Calculated properties

| Crystal | Symmetry | Method | Remark | Result |
|---|---|---|---|---|
| Al5La9Se21 | R3, #146 | an estimate of Ce³⁺'s light (r²SCAN+U ΔSCF and a learned potential's force constants, scaled to measurement) | - | estimated energy of Ce³⁺'s 5d-4f emission 2.59 eV |
| Be2MgP2 | P-3m1, #164 | r²SCAN+rVV10 | - | net magnetic moment 0.00 μB/atom |
| Bi4Cu3La3 | I-43d, #220 | r²SCAN+rVV10 | - | density 9.50 g/cm³; energy above competing phases 9 meV/atom; cohesive energy 4.29 eV/atom |
| Al3Mn4 | C2/m, #12 | r²SCAN | - | largest atomic moment 3.49 μB; magnetisation 0.00 T; size of the spin polarisation at Fermi level 0.00 %; lead of parallel spins over the best other order -88 meV per magnetic atom |
| Ga4Sr3O9 | R32, #155 | r²SCAN | - | formation energy -2.39 eV/atom |
| Hg2MgSe2S | Cmc2_1, #36 | HSE06+D3 | - | volume 25.9 Å³/atom |
| ordered Mg0.1875Cd0.0625Zn0.75S | I-43m, #217 | r²SCAN | - | formation energy -1.09 eV/atom |
| BaCaHg2 | Fm-3m | r²SCAN | - | density 7.58 g/cm³; energy above competing phases 47 meV/atom; cohesive energy 1.81 eV/atom; states at Fermi level 0.71 per eV per atom |
| (100) Ru3Ba2O8 surface | C2/m, #12 | r²SCAN | - | adsorption energy of H2O on a metal or metalloid ion -1.02 eV; adsorption energy of CO on a metal or metalloid ion -0.33 eV; adsorption energy of CO on a metal or metalloid ion less that of H2O 0.69 eV |
| (001) Cs3GeTe3 surface | C2/c, #15 | r²SCAN+rVV10 | - | surface energy 0.37 J/m2 |
| (0001) ScNi8Tl7Na8F48 surface | P312, #149 | r²SCAN | may be polar | surface energy 0.48 J/m2 |
| Sn4Ag4Er3 | Immm, #71 | r²SCAN | 4f levels left out | calculated band gap 0.00 eV |